DFT results

formula	symmetry	case	measured	theory	remark	top zone-centre optical mode [cm⁻¹]
ZrCu₂Ga intermetallic	Fm-3m, no. 225	uniaxial strain ε = -0.75% along [111]	-	r²SCAN	without LO-TO splitting	217
W₅Mo₄ intermetallic	I4/mmm, no. 139	biaxially strained by -1% in the (100) plane	-	r²SCAN	without LO-TO splitting	262
vanadium tungsten carbide V₂W₃C₅	Amm2, no. 38	-	-	MACE-MPA-0 (machine-learned potential)	without LO-TO splitting	620
Rh5Ni	P4/mmm	-1% uniaxial strain along [001]	-	HSE06	without LO-TO splitting	281
NbTa₂AsP₂	Amm2, no. 38	uniaxial strain ε = -2% along [001]	-	HSE06	without LO-TO splitting	388
Y2NBi	P4/nmm	-2% biaxial strain in the (110) plane	-	HSE06	without LO-TO splitting	525
rubidium potassium lithium selenide RbKLi₂Se₂	P4mm, no. 99	-	-	PBEsol	without LO-TO splitting	364
BaSrAgBi intermetallic	F-43m, no. 216	under 6 GPa	-	PET-OMat-S (machine-learned potential)	without LO-TO splitting	113
cubic ZrBaO₃	Pm-3m, no. 221	-	highest zone-centre phonon 520 cm⁻¹ (cubic perovskite, ceramic, IR spectroscopy)	r2SCAN+D3(BJ)-ATM	without LO-TO splitting	503
GeSi₁₁	P-4m2, no. 115	-	-	PET-OMat-S (machine-learned potential)	without LO-TO splitting	502
In2GaAlSe4	C2	-	-	PBEsol	without LO-TO splitting	359
InNaRbKF₆	F-43m, no. 216	-	-	r²SCAN	without LO-TO splitting	525
rutile HfO₂	-	biaxially strained by +1% in the (001) plane	unstrained HfO2 (P21/c): highest zone-centre phonon 773 cm⁻¹ (Raman scattering)	r²SCAN	without LO-TO splitting	795
Ga₃P₂As	Pmn2₁, no. 31	-	-	r²SCAN	without LO-TO splitting	387
TaW₄Ti intermetallic	Cmm2, no. 35	-	-	MACE-MPA-0 (machine-learned potential)	without LO-TO splitting	196
ScSi2	Cmcm	-	-	r²SCAN	without LO-TO splitting	454
MgLu2N	P63/mmc	-	-	PBEsol	without LO-TO splitting	418
Mg2LaNbO6	R3	-	-	r²SCAN	without LO-TO splitting	708
Rh₂Ni₂Mg₃In intermetallic	Fmmm, no. 69	-	-	r²SCAN	without LO-TO splitting	342
TiSi₃C₄	Amm2, no. 38	biaxially strained by +1% in the (001) plane	-	PBEsol	without LO-TO splitting	794
BiIn₂Pt₄Ti₄Sb	I-4, no. 82	uniaxial strain ε = +4.5% along [110]	-	r²SCAN	without LO-TO splitting	255
barium zirconium titanium nitride Ba₂ZrTiN₄	P4mm, no. 99	biaxially strained by -1.2% in the (001) plane	-	PBEsol	without LO-TO splitting	762
ZrMoZn4	F-43m	-	-	r²SCAN	without LO-TO splitting	321
Hf2Nb2N3	I4/mmm	-	-	PBEsol	without LO-TO splitting	639